1. CsCu₂BiCl₆ (space group R3̄), under 1.5 GPa pressure: HSE06 theoretical bandgap energy 3.6 eV
2. wulfenite (PbMoO₄) (space group I4₁/a): PET-OMat-S (machine-learned potential) volume 16 A^3/atom [experiment: volume 14.88 Å³/atom (diffraction)]